Computed values

Crystal  Symmetry  Case  Theory  Remark  Highest-frequency Γ mode without LO–TO splitting [cm⁻¹]  lab value
Cd3ZnSe3Te  Cm  at 1.5 GPa  PET-OMAD-S (machine-learned potential)  without LO-TO splitting  206  -
PSr  Immm  constrained to the SrAs lattice  r²SCAN  without LO-TO splitting  395  -
Ag3C6LiNa2  R32  -  r²SCAN  without LO-TO splitting  2011  -
CdPt5  P4/mmm  -  r²SCAN  without LO-TO splitting  182  -
Nb3Pd  Pm-3n  -  PET-OMAD-S (machine-learned potential)  without LO-TO splitting  239  -
K2PtSe2  Immm  -  PBEsol  without LO-TO splitting  221  -
Cr3Ir  Pm-3n  -  HSE06  without LO-TO splitting  272  -
Al3As2GaPSb  Pm  -0.5% isotropic strain within the (001) plane  GFN1-xTB (tight binding)  without LO-TO splitting  411  -
PtTa  P4/nmm  -1.5% isotropic strain within the (100) plane  PBEsol  without LO-TO splitting  183  -
Br5Cs2ITi  I4mm  -0.5% isotropic strain within the (110) plane  PBEsol  without LO-TO splitting  253  -
In2NaRbSi2  P4mm  -  PET-OMat-S (machine-learned potential)  without LO-TO splitting  238  -
CSi5  P-6m2  -  GFN1-xTB (tight binding)  without LO-TO splitting  648  -
ZnGe3O4  Pmm2  -  r²SCAN+rVV10  without LO-TO splitting  565  -
AgCuLa2  P4/mmm  -  PET-OMat-S (machine-learned potential)  without LO-TO splitting  104  -
F6LiPdRb  P312  -  r²SCAN  without LO-TO splitting  608  -
LuO6SbSr2  C2/m  constrained to the Sr2LuBiO6 lattice  PBEsol  without LO-TO splitting  683  -
BaSi2  P4332  -  PET-OMAD-S (machine-learned potential)  without LO-TO splitting  360  BaSi2 (orthorhombic, Pnma): highest zone-centre phonon 486 cm⁻¹ (film, Raman microscopy)
HfN2OTi  I4mm  -  PBEsol  without LO-TO splitting  811  -
CdHg2Zn2Se5  R3m  +3.6% biaxial strain in the (0001) plane  PBEsol  without LO-TO splitting  216  -
CsPdBr3  C2/m  -  r²SCAN  without LO-TO splitting  258  -
Ga2Te5  I4/m  uniaxial strain ∥ [100]: +2.25%, transverse dimensions constant  HSE12  without LO-TO splitting  240  -
zinc-blende CSi  -  -0.5% isotropic strain within the (111) plane  CAM-B3LYP  without LO-TO splitting  829  unstrained CSi (3C (zinc blende), F-43m): highest zone-centre phonon 797.5 cm⁻¹ (292 K, FTIR reflectance)
Al7As2P3Sb2  R3m  -  PET-OMat-S (machine-learned potential)  without LO-TO splitting  432  -
W2RuNi  Pmm2  -1% uniaxial strain along [001]  r²SCAN  without LO-TO splitting  239  -